Calculated properties

- CsMgScS3 [Cmcm]: r2SCAN meta-GGA lattice thermal conductivity along the a axis at 300 K from the Boltzmann transport equation with r2SCAN 3.22 W/(m K), lattice thermal conductivity along the b axis at 300 K (BTE, r2SCAN) 0.91 W/(m K), lattice thermal conductivity κL in the c direction at 300 K from the phonon BTE with the r2SCAN functional 2.56 W/(m K), MFP below which phonons contribute 50% of κ_lat at 300 K (r²SCAN, BTE) 7.8 nm, lattice contribution to the thermal conductivity at 300 K (directional average, single isotope per element, r2SCAN + BTE) 2.26 W/(m K), 4ph scattering rate Γ_4ph normalised by the total rate for heat-carrying modes at 300 K (BTE with r2SCAN force constants) 15.0 %
- Na2Zn2O3 [P43212]: r2SCAN meta-GGA lattice thermal conductivity along the a axis at 300 K from the Boltzmann transport equation with r2SCAN 3.69 W/(m K), lattice thermal conductivity along the b axis at 300 K (BTE, r2SCAN) 3.69 W/(m K), lattice thermal conductivity κL in the c direction at 300 K from the phonon BTE with the r2SCAN functional 3.57 W/(m K), MFP below which phonons contribute 50% of κ_lat at 300 K (r²SCAN, BTE) 34.5 nm, lattice contribution to the thermal conductivity at 300 K (directional average, single isotope per element, r2SCAN + BTE) 3.67 W/(m K), 4ph scattering rate Γ_4ph normalised by the total rate for heat-carrying modes at 300 K (BTE with r2SCAN force constants) 10.0 %
- CsErO₂ [P6₃/mmc]: r2SCAN meta-GGA lattice thermal conductivity along the a axis at 300 K from the Boltzmann transport equation with r2SCAN 9.20 W/(m K), lattice thermal conductivity along the b axis at 300 K (BTE, r2SCAN) 9.20 W/(m K), lattice thermal conductivity κL in the c direction at 300 K from the phonon BTE with the r2SCAN functional 5.19 W/(m K), MFP below which phonons contribute 50% of κ_lat at 300 K (r²SCAN, BTE) 23.8 nm, lattice contribution to the thermal conductivity at 300 K (directional average, single isotope per element, r2SCAN + BTE) 7.89 W/(m K), 4ph scattering rate Γ_4ph normalised by the total rate for heat-carrying modes at 300 K (BTE with r2SCAN force constants) 9.0 %
- HgGaSbTe [R3m]: r2SCAN+rVV10 (remark: without scattering by electrons) lattice thermal conductivity along the a axis at 300 K from the Boltzmann transport equation with r2SCAN 2.17 W/(m K), lattice thermal conductivity along the b axis at 300 K (BTE, r2SCAN) 2.17 W/(m K), lattice thermal conductivity κL in the c direction at 300 K from the phonon BTE with the r2SCAN functional 1.21 W/(m K), lattice contribution to the thermal conductivity at 300 K (directional average, single isotope per element, r2SCAN + BTE) 1.86 W/(m K), r2SCAN-BTE phonon thermal conductivity at 300 K, maximised over all directions 2.17 W/(m K)
- wurtzite GaP [P63mc]: r2SCAN meta-GGA lattice thermal conductivity along the a axis at 300 K from the Boltzmann transport equation with r2SCAN 111.19 W/(m K), lattice thermal conductivity along the b axis at 300 K (BTE, r2SCAN) 111.19 W/(m K), lattice thermal conductivity κL in the c direction at 300 K from the phonon BTE with the r2SCAN functional 103.86 W/(m K), MFP below which phonons contribute 50% of κ_lat at 300 K (r²SCAN, BTE) 1081.2 nm, lattice contribution to the thermal conductivity at 300 K (directional average, single isotope per element, r2SCAN + BTE) 119.81 W/(m K), 4ph scattering rate Γ_4ph normalised by the total rate for heat-carrying modes at 300 K (BTE with r2SCAN force constants) 18.9 % [experimental value: GaP (F-43m): thermal conductivity = 75.2 W/(m K) (300 K); GaP (zincblende, F-43m): thermal conductivity = 77 W/(m K) (298 K)]
- InSiAs [Imm2]: r2SCAN+rVV10 lattice thermal conductivity along the a axis at 300 K from the Boltzmann transport equation with r2SCAN 22.25 W/(m K), lattice thermal conductivity along the b axis at 300 K (BTE, r2SCAN) 14.40 W/(m K), lattice thermal conductivity κL in the c direction at 300 K from the phonon BTE with the r2SCAN functional 17.17 W/(m K), MFP below which phonons contribute 50% of κ_lat at 300 K (r²SCAN, BTE) 219.8 nm, lattice contribution to the thermal conductivity at 300 K (directional average, single isotope per element, r2SCAN + BTE) 18.05 W/(m K), 4ph scattering rate Γ_4ph normalised by the total rate for heat-carrying modes at 300 K (BTE with r2SCAN force constants) 13.7 %
- HgIn₂S₄ thiospinel: r2SCAN meta-GGA lattice thermal conductivity along the a axis at 300 K from the Boltzmann transport equation with r2SCAN 1.63 W/(m K), lattice thermal conductivity along the b axis at 300 K (BTE, r2SCAN) 1.63 W/(m K), lattice thermal conductivity κL in the c direction at 300 K from the phonon BTE with the r2SCAN functional 1.63 W/(m K), MFP below which phonons contribute 50% of κ_lat at 300 K (r²SCAN, BTE) 11.4 nm, lattice contribution to the thermal conductivity at 300 K (directional average, single isotope per element, r2SCAN + BTE) 1.64 W/(m K), 4ph scattering rate Γ_4ph normalised by the total rate for heat-carrying modes at 300 K (BTE with r2SCAN force constants) 12.0 %
- CaFeTeO₆ [C2]: r2SCAN meta-GGA (remark: without scattering by spins) lattice thermal conductivity along the a axis at 300 K from the Boltzmann transport equation with r2SCAN 9.30 W/(m K), lattice thermal conductivity along the b axis at 300 K (BTE, r2SCAN) 9.05 W/(m K), lattice thermal conductivity κL in the c direction at 300 K from the phonon BTE with the r2SCAN functional 4.58 W/(m K), lattice contribution to the thermal conductivity at 300 K (directional average, single isotope per element, r2SCAN + BTE) 7.73 W/(m K), r2SCAN-BTE phonon thermal conductivity at 300 K, maximised over all directions 9.31 W/(m K)
- pyrite-type MgSe₂: r2SCAN+rVV10 lattice thermal conductivity along the a axis at 300 K from the Boltzmann transport equation with r2SCAN 7.39 W/(m K), lattice thermal conductivity along the b axis at 300 K (BTE, r2SCAN) 7.39 W/(m K), lattice thermal conductivity κL in the c direction at 300 K from the phonon BTE with the r2SCAN functional 7.39 W/(m K), MFP below which phonons contribute 50% of κ_lat at 300 K (r²SCAN, BTE) 42.0 nm, lattice contribution to the thermal conductivity at 300 K (directional average, single isotope per element, r2SCAN + BTE) 7.99 W/(m K), 4ph scattering rate Γ_4ph normalised by the total rate for heat-carrying modes at 300 K (BTE with r2SCAN force constants) 10.0 %
- Ca₃Al₃N₅ [P-1]: r2SCAN meta-GGA lattice thermal conductivity along the a axis at 300 K from the Boltzmann transport equation with r2SCAN 6.08 W/(m K), lattice thermal conductivity along the b axis at 300 K (BTE, r2SCAN) 4.93 W/(m K), lattice thermal conductivity κL in the c direction at 300 K from the phonon BTE with the r2SCAN functional 5.70 W/(m K), MFP below which phonons contribute 50% of κ_lat at 300 K (r²SCAN, BTE) 48.0 nm, lattice contribution to the thermal conductivity at 300 K (directional average, single isotope per element, r2SCAN + BTE) 5.42 W/(m K), 4ph scattering rate Γ_4ph normalised by the total rate for heat-carrying modes at 300 K (BTE with r2SCAN force constants) 10.8 %
- Sn₇SiO₁₆ [Immm]: r2SCAN meta-GGA lattice thermal conductivity along the a axis at 300 K from the Boltzmann transport equation with r2SCAN 15.40 W/(m K), lattice thermal conductivity along the b axis at 300 K (BTE, r2SCAN) 16.35 W/(m K), lattice thermal conductivity κL in the c direction at 300 K from the phonon BTE with the r2SCAN functional 17.97 W/(m K), MFP below which phonons contribute 50% of κ_lat at 300 K (r²SCAN, BTE) 55.8 nm, lattice contribution to the thermal conductivity at 300 K (directional average, single isotope per element, r2SCAN + BTE) 17.05 W/(m K), 4ph scattering rate Γ_4ph normalised by the total rate for heat-carrying modes at 300 K (BTE with r2SCAN force constants) 5.0 %
- GeTe₂ [I-42d]: r2SCAN meta-GGA lattice thermal conductivity along the a axis at 300 K from the Boltzmann transport equation with r2SCAN 1.27 W/(m K), lattice thermal conductivity along the b axis at 300 K (BTE, r2SCAN) 1.27 W/(m K), lattice thermal conductivity κL in the c direction at 300 K from the phonon BTE with the r2SCAN functional 1.90 W/(m K), MFP below which phonons contribute 50% of κ_lat at 300 K (r²SCAN, BTE) 20.6 nm, lattice contribution to the thermal conductivity at 300 K (directional average, single isotope per element, r2SCAN + BTE) 1.51 W/(m K), 4ph scattering rate Γ_4ph normalised by the total rate for heat-carrying modes at 300 K (BTE with r2SCAN force constants) 15.0 %
- HfZrSeS₅ [Pm]: r2SCAN+rVV10 lattice thermal conductivity along the a axis at 300 K from the Boltzmann transport equation with r2SCAN 8.77 W/(m K), lattice thermal conductivity along the b axis at 300 K (BTE, r2SCAN) 16.71 W/(m K), lattice thermal conductivity κL in the c direction at 300 K from the phonon BTE with the r2SCAN functional 1.55 W/(m K), MFP below which phonons contribute 50% of κ_lat at 300 K (r²SCAN, BTE) 70.6 nm, lattice contribution to the thermal conductivity at 300 K (directional average, single isotope per element, r2SCAN + BTE) 9.12 W/(m K), 4ph scattering rate Γ_4ph normalised by the total rate for heat-carrying modes at 300 K (BTE with r2SCAN force constants) 6.8 %
- CuPt-ordered GaAlAs2 [R3m]: r2SCAN meta-GGA lattice thermal conductivity along the a axis at 300 K from the Boltzmann transport equation with r2SCAN 46.25 W/(m K), lattice thermal conductivity along the b axis at 300 K (BTE, r2SCAN) 46.25 W/(m K), lattice thermal conductivity κL in the c direction at 300 K from the phonon BTE with the r2SCAN functional 39.22 W/(m K), MFP below which phonons contribute 50% of κ_lat at 300 K (r²SCAN, BTE) 189.8 nm, lattice contribution to the thermal conductivity at 300 K (directional average, single isotope per element, r2SCAN + BTE) 44.79 W/(m K), 4ph scattering rate Γ_4ph normalised by the total rate for heat-carrying modes at 300 K (BTE with r2SCAN force constants) 10.1 % [experimental value: Al0.5Ga0.5As (alloy, F-43m): thermal conductivity = 11 W/(m K) (alloy)]
- ZnWO4 [P2/c]: r2SCAN meta-GGA lattice thermal conductivity along the a axis at 300 K from the Boltzmann transport equation with r2SCAN 4.17 W/(m K), lattice thermal conductivity along the b axis at 300 K (BTE, r2SCAN) 2.60 W/(m K), lattice thermal conductivity κL in the c direction at 300 K from the phonon BTE with the r2SCAN functional 6.37 W/(m K), MFP below which phonons contribute 50% of κ_lat at 300 K (r²SCAN, BTE) 12.1 nm, lattice contribution to the thermal conductivity at 300 K (directional average, single isotope per element, r2SCAN + BTE) 4.41 W/(m K), 4ph scattering rate Γ_4ph normalised by the total rate for heat-carrying modes at 300 K (BTE with r2SCAN force constants) 8.0 % [experimental value: thermal conductivity = 4.54 W/(m K) (along c, 300 K, steady-state longitudinal heat flow)]
- Ga₃AlN₄ [Pm]: r2SCAN meta-GGA lattice thermal conductivity along the a axis at 300 K from the Boltzmann transport equation with r2SCAN 126.54 W/(m K), lattice thermal conductivity along the b axis at 300 K (BTE, r2SCAN) 164.85 W/(m K), lattice thermal conductivity κL in the c direction at 300 K from the phonon BTE with the r2SCAN functional 132.27 W/(m K), MFP below which phonons contribute 50% of κ_lat at 300 K (r²SCAN, BTE) 606.0 nm, lattice contribution to the thermal conductivity at 300 K (directional average, single isotope per element, r2SCAN + BTE) 152.21 W/(m K), 4ph scattering rate Γ_4ph normalised by the total rate for heat-carrying modes at 300 K (BTE with r2SCAN force constants) 3.0 %
- Ho₂SeS₂ [Immm]: r2SCAN meta-GGA lattice thermal conductivity along the a axis at 300 K from the Boltzmann transport equation with r2SCAN 7.81 W/(m K), lattice thermal conductivity along the b axis at 300 K (BTE, r2SCAN) 7.42 W/(m K), lattice thermal conductivity κL in the c direction at 300 K from the phonon BTE with the r2SCAN functional 4.41 W/(m K), MFP below which phonons contribute 50% of κ_lat at 300 K (r²SCAN, BTE) 75.0 nm, lattice contribution to the thermal conductivity at 300 K (directional average, single isotope per element, r2SCAN + BTE) 6.59 W/(m K), proportion of the scattering of heat-conducting phonons due to four-phonon processes at 300 K with the r²SCAN meta-GGA 11.3 %
- Mg₂Si₂Sb₃P [C2]: r2SCAN meta-GGA lattice thermal conductivity along the a axis at 300 K from the Boltzmann transport equation with r2SCAN 10.82 W/(m K), lattice thermal conductivity along the b axis at 300 K (BTE, r2SCAN) 10.30 W/(m K), lattice thermal conductivity κL in the c direction at 300 K from the phonon BTE with the r2SCAN functional 10.65 W/(m K), MFP below which phonons contribute 50% of κ_lat at 300 K (r²SCAN, BTE) 212.6 nm, lattice contribution to the thermal conductivity at 300 K (directional average, single isotope per element, r2SCAN + BTE) 10.80 W/(m K), 4ph scattering rate Γ_4ph normalised by the total rate for heat-carrying modes at 300 K (BTE with r2SCAN force constants) 10.6 %
- GaAl₇N₈ [Cm]: r2SCAN meta-GGA lattice thermal conductivity along the a axis at 300 K from the Boltzmann transport equation with r2SCAN 124.89 W/(m K), lattice thermal conductivity along the b axis at 300 K (BTE, r2SCAN) 147.19 W/(m K), lattice thermal conductivity κL in the c direction at 300 K from the phonon BTE with the r2SCAN functional 137.54 W/(m K), MFP below which phonons contribute 50% of κ_lat at 300 K (r²SCAN, BTE) 656.7 nm, lattice contribution to the thermal conductivity at 300 K (directional average, single isotope per element, r2SCAN + BTE) 142.86 W/(m K), 4ph scattering rate Γ_4ph normalised by the total rate for heat-carrying modes at 300 K (BTE with r2SCAN force constants) 1.7 %
- Hf₂TiO₆ [P4₂/mnm]: r2SCAN meta-GGA lattice thermal conductivity along the a axis at 300 K from the Boltzmann transport equation with r2SCAN 7.17 W/(m K), lattice thermal conductivity along the b axis at 300 K (BTE, r2SCAN) 7.17 W/(m K), lattice thermal conductivity κL in the c direction at 300 K from the phonon BTE with the r2SCAN functional 8.36 W/(m K), MFP below which phonons contribute 50% of κ_lat at 300 K (r²SCAN, BTE) 21.7 nm, lattice contribution to the thermal conductivity at 300 K (directional average, single isotope per element, r2SCAN + BTE) 7.62 W/(m K), 4ph scattering rate Γ_4ph normalised by the total rate for heat-carrying modes at 300 K (BTE with r2SCAN force constants) 10.1 %
- Tl2ThTe3 [C2/m]: r2SCAN+rVV10 lattice thermal conductivity along the a axis at 300 K from the Boltzmann transport equation with r2SCAN 0.86 W/(m K), lattice thermal conductivity along the b axis at 300 K (BTE, r2SCAN) 0.73 W/(m K), lattice thermal conductivity κL in the c direction at 300 K from the phonon BTE with the r2SCAN functional 0.70 W/(m K), MFP below which phonons contribute 50% of κ_lat at 300 K (r²SCAN, BTE) 21.1 nm, lattice contribution to the thermal conductivity at 300 K (directional average, single isotope per element, r2SCAN + BTE) 0.75 W/(m K), 4ph scattering rate Γ_4ph normalised by the total rate for heat-carrying modes at 300 K (BTE with r2SCAN force constants) 16.0 %
- B1 KH: r2SCAN meta-GGA lattice thermal conductivity along the a axis at 300 K from the Boltzmann transport equation with r2SCAN 7.88 W/(m K), lattice thermal conductivity along the b axis at 300 K (BTE, r2SCAN) 7.88 W/(m K), lattice thermal conductivity κL in the c direction at 300 K from the phonon BTE with the r2SCAN functional 7.88 W/(m K), MFP below which phonons contribute 50% of κ_lat at 300 K (r²SCAN, BTE) 27.7 nm, lattice contribution to the thermal conductivity at 300 K (directional average, single isotope per element, r2SCAN + BTE) 8.22 W/(m K), 4ph scattering rate Γ_4ph normalised by the total rate for heat-carrying modes at 300 K (BTE with r2SCAN force constants) 31.7 %
- MgCd2Te3 [Cc]: r2SCAN+rVV10 lattice thermal conductivity along the a axis at 300 K from the Boltzmann transport equation with r2SCAN 3.65 W/(m K), lattice thermal conductivity along the b axis at 300 K (BTE, r2SCAN) 3.30 W/(m K), lattice thermal conductivity κL in the c direction at 300 K from the phonon BTE with the r2SCAN functional 3.57 W/(m K), MFP below which phonons contribute 50% of κ_lat at 300 K (r²SCAN, BTE) 171.4 nm, lattice contribution to the thermal conductivity at 300 K (directional average, single isotope per element, r2SCAN + BTE) 3.52 W/(m K), 4ph scattering rate Γ_4ph normalised by the total rate for heat-carrying modes at 300 K (BTE with r2SCAN force constants) 25.7 %
- Hg₃BeS₄ [I-42m]: r2SCAN meta-GGA lattice thermal conductivity along the a axis at 300 K from the Boltzmann transport equation with r2SCAN 0.65 W/(m K), lattice thermal conductivity along the b axis at 300 K (BTE, r2SCAN) 0.65 W/(m K), lattice thermal conductivity κL in the c direction at 300 K from the phonon BTE with the r2SCAN functional 0.51 W/(m K), MFP below which phonons contribute 50% of κ_lat at 300 K (r²SCAN, BTE) 9.1 nm, lattice contribution to the thermal conductivity at 300 K (directional average, single isotope per element, r2SCAN + BTE) 0.60 W/(m K), 4ph scattering rate Γ_4ph normalised by the total rate for heat-carrying modes at 300 K (BTE with r2SCAN force constants) 39.0 %
- Cu2In2Se3S [C2]: r2SCAN+rVV10 lattice thermal conductivity along the a axis at 300 K from the Boltzmann transport equation with r2SCAN 7.34 W/(m K), lattice thermal conductivity along the b axis at 300 K (BTE, r2SCAN) 6.78 W/(m K), lattice thermal conductivity κL in the c direction at 300 K from the phonon BTE with the r2SCAN functional 6.94 W/(m K), MFP below which phonons contribute 50% of κ_lat at 300 K (r²SCAN, BTE) 245.7 nm, lattice contribution to the thermal conductivity at 300 K (directional average, single isotope per element, r2SCAN + BTE) 7.05 W/(m K), 4ph share of heat-carrying phonon scattering at T = 300 K in vdW-corrected r2SCAN 18.7 %
- Mg₂GeSiAs₄ [I-4]: r2SCAN meta-GGA lattice thermal conductivity along the a axis at 300 K from the Boltzmann transport equation with r2SCAN 16.69 W/(m K), lattice thermal conductivity along the b axis at 300 K (BTE, r2SCAN) 16.69 W/(m K), lattice thermal conductivity κL in the c direction at 300 K from the phonon BTE with the r2SCAN functional 17.92 W/(m K), MFP below which phonons contribute 50% of κ_lat at 300 K (r²SCAN, BTE) 235.7 nm, lattice contribution to the thermal conductivity at 300 K (directional average, single isotope per element, r2SCAN + BTE) 17.40 W/(m K), 4ph scattering rate Γ_4ph normalised by the total rate for heat-carrying modes at 300 K (BTE with r2SCAN force constants) 9.7 %
- α-Al₂O₃ [R-3c]: r2SCAN+rVV10 lattice thermal conductivity along the a axis at 300 K from the Boltzmann transport equation with r2SCAN 36.69 W/(m K), lattice thermal conductivity along the b axis at 300 K (BTE, r2SCAN) 36.69 W/(m K), lattice thermal conductivity κL in the c direction at 300 K from the phonon BTE with the r2SCAN functional 40.30 W/(m K), MFP below which phonons contribute 50% of κ_lat at 300 K (r²SCAN, BTE) 52.8 nm, lattice contribution to the thermal conductivity at 300 K (directional average, single isotope per element, r2SCAN + BTE) 37.95 W/(m K), 4ph scattering rate Γ_4ph normalised by the total rate for heat-carrying modes at 300 K (BTE with r2SCAN force constants) 3.2 % [experimental value: thermal conductivity = 35.6 W/(m K) (in the basal plane, 295 K, laser flash), thermal conductivity = 35 W/(m K) (sapphire, single crystal, along c, 311 K, high vacuum apparatus)]
- CsTbTe₄ [P4/nbm]: r2SCAN meta-GGA lattice thermal conductivity along the a axis at 300 K from the Boltzmann transport equation with r2SCAN 1.24 W/(m K), lattice thermal conductivity along the b axis at 300 K (BTE, r2SCAN) 1.24 W/(m K), lattice thermal conductivity κL in the c direction at 300 K from the phonon BTE with the r2SCAN functional 0.46 W/(m K), MFP below which phonons contribute 50% of κ_lat at 300 K (r²SCAN, BTE) 19.6 nm, lattice contribution to the thermal conductivity at 300 K (directional average, single isotope per element, r2SCAN + BTE) 0.99 W/(m K), 4ph scattering rate Γ_4ph normalised by the total rate for heat-carrying modes at 300 K (BTE with r2SCAN force constants) 7.2 %
- Ag₂InAlSe₄ [I-4]: r2SCAN meta-GGA lattice thermal conductivity along the a axis at 300 K from the Boltzmann transport equation with r2SCAN 0.69 W/(m K), lattice thermal conductivity along the b axis at 300 K (BTE, r2SCAN) 0.69 W/(m K), lattice thermal conductivity κL in the c direction at 300 K from the phonon BTE with the r2SCAN functional 0.60 W/(m K), MFP below which phonons contribute 50% of κ_lat at 300 K (r²SCAN, BTE) 21.7 nm, lattice contribution to the thermal conductivity at 300 K (directional average, single isotope per element, r2SCAN + BTE) 0.66 W/(m K), 4ph scattering rate Γ_4ph normalised by the total rate for heat-carrying modes at 300 K (BTE with r2SCAN force constants) 35.9 %
- LiMnHfSe₄ [Imma]: r2SCAN meta-GGA (remark: without scattering by spins) lattice thermal conductivity along the a axis at 300 K from the Boltzmann transport equation with r2SCAN 1.49 W/(m K), lattice thermal conductivity along the b axis at 300 K (BTE, r2SCAN) 2.15 W/(m K), lattice thermal conductivity κL in the c direction at 300 K from the phonon BTE with the r2SCAN functional 1.04 W/(m K), lattice contribution to the thermal conductivity at 300 K (directional average, single isotope per element, r2SCAN + BTE) 1.57 W/(m K), r2SCAN-BTE phonon thermal conductivity at 300 K, maximised over all directions 2.15 W/(m K)
- GeTeS [P2₁/c]: r2SCAN+D4 lattice thermal conductivity along the a axis at 300 K from the Boltzmann transport equation with r2SCAN 0.61 W/(m K), lattice thermal conductivity along the b axis at 300 K (BTE, r2SCAN) 0.99 W/(m K), lattice thermal conductivity κL in the c direction at 300 K from the phonon BTE with the r2SCAN functional 1.60 W/(m K), 4ph scattering rate Γ_4ph normalised by the total rate for heat-carrying modes at 300 K (BTE with r2SCAN force constants) 18.5 %, MFP below which phonons contribute 50% of κ_lat at 300 K (r²SCAN, BTE) 14.6 nm, lattice contribution to the thermal conductivity at 300 K (directional average, single isotope per element, r2SCAN + BTE) 1.07 W/(m K)
- chalcopyrite MgSiAs₂: r2SCAN meta-GGA lattice thermal conductivity along the a axis at 300 K from the Boltzmann transport equation with r2SCAN 20.92 W/(m K), lattice thermal conductivity along the b axis at 300 K (BTE, r2SCAN) 20.92 W/(m K), lattice thermal conductivity κL in the c direction at 300 K from the phonon BTE with the r2SCAN functional 21.35 W/(m K), MFP below which phonons contribute 50% of κ_lat at 300 K (r²SCAN, BTE) 232.0 nm, lattice contribution to the thermal conductivity at 300 K (directional average, single isotope per element, r2SCAN + BTE) 21.30 W/(m K), 4ph scattering rate Γ_4ph normalised by the total rate for heat-carrying modes at 300 K (BTE with r2SCAN force constants) 10.8 %